DFT results

- zeta′-Au5Sn, -0.8% biaxial strain parallel to (10-10): DFT (PBEsol) average volume per atom 18 A^3/atom; vs observed: unstrained Au5Sn (R32): volume 17.88 Å³/atom (diffraction)